Calculated properties

When ScPt2Zn3 [Cmmm] is calculated with HSEsol, the calculated Eg is 0.00 eV.
We ran DFT-HSE06 on orthorhombic LuO₄W [Cmmm] and found that its enthalpy of formation is -2.60 eV per atom.
Experimentally, Cu3P (P63cm) has a volume of 12.48 Å³/atom (diffraction). When Cu3P [P6322] is calculated with DFT-HSE06, the cell volume per atom is 14.4 Å³/atom.
We ran DFT-r2SCAN on Ti3Rh2CoAl3 [P-62m] and found that its magnetic moment per atom is 0.06 μ_B/atom.
When hexagonal C₂GaPTi₄ [P6̄m2] is calculated with PET-OMat-S (machine-learned potential), the bulk modulus is 149 GPa.
We ran DSH+SOC on monoclinic NbO₇Sr₂Ta [Cm] and found that its calculated Eg is 7.78 eV.
We ran DFT-PBEsol on orthorhombic AsB₄PSb₂ [Pmm2] and found that its transverse acoustic velocity vT in polycrystalline form is 4.435 km s⁻¹ and its Debye characteristic temperature from elastic data is 588.6 K.
When Y3GaSe2 [Immm] (+1% biaxial strain in the (001) plane) is calculated with DFT-PBEsol, the cell volume per atom is 23.9 Å³/atom.
When ScPtAg2 [P4/mmm] (at 10 GPa) is calculated with mBEEF, the DOS within ~0.2 eV of EF is 0.564 states/eV per atom and the mean magnitude of the group velocity on the Fermi surface is 5.005 10⁵ m/s.
When AlSnS2 [R-3m] is calculated with OFR2, the calculated Eg is 0.00 eV.
We ran TPSSh on orthorhombic AgGaSeTe [I2₁2₁2₁] (at the lattice parameters of AgAlSeTe) and found that its calculated Eg is 1.09 eV.
We ran r²SCAN+D3(BJ) on rhombohedral Mg₂Ti₃ [R3̄m] and found that its calculated Eg is 0.00 eV.